Simulation summary

| crystal | symmetry | case | theory | remark | average volume per atom [Å3/atom] | experiment |
|---|---|---|---|---|---|---|
| orthorhombic HfSnO₄ | Cmmm | (010) in-plane biaxial strain of -0.8% | PET-OMat-S (machine-learned potential) | - | 13 | - |
| trigonal BeMg₂S₂Se | P3m1 | - | r²SCAN | - | 21 | - |
| monoclinic zinc metasilicate (ZnSiO₃) | Cm | - | GGA-PBEsol | - | 10 | ZnSiO3 (C2/c): volume 11.05 Å³/atom (diffraction) |
| hexagonal Hg₃Cd | P6₃/mmc | - | GGA-PBE | doubtful | 27 | - |
| CoZnO2 | Cm | -2% biaxial strain in the (001) plane | BLYP | - | 12 | - |
| alpha-magnesium sulfate | - | -0.75% uniaxial deformation along [010] | r²SCAN | - | 11 | unstrained MgSO4 (Cmcm): volume 10.96 Å³/atom (4 K, diffraction) |
| GaAlN2 | Pm | +1.5% biaxial strain in the (100) plane | PET-OMat-S+D3(BJ) (machine-learned potential) | - | 9 | - |
| orthorhombic Ta₂NbN₃ | Imm2 | -1.5% uniaxial deformation along [010] | GGA-PBEsol | - | 11 | - |
| indium antimonide (InSb) | - | -2% uniaxial deformation along [110] | WC | - | 34 | unstrained InSb (F-43m): volume 34.12 Å³/atom (diffraction) |
| LiNbS3 | R-3c | at 16 GPa | PET-OMAD-S (machine-learned potential) | - | 16 | - |
| monoclinic YSc₄N₅ | C2/m | - | GGA-PBEsol | - | 12 | - |
| wolframite-type scandium tantalate | - | - | SevenNet-l3i5 (machine-learned potential) | - | 12 | - |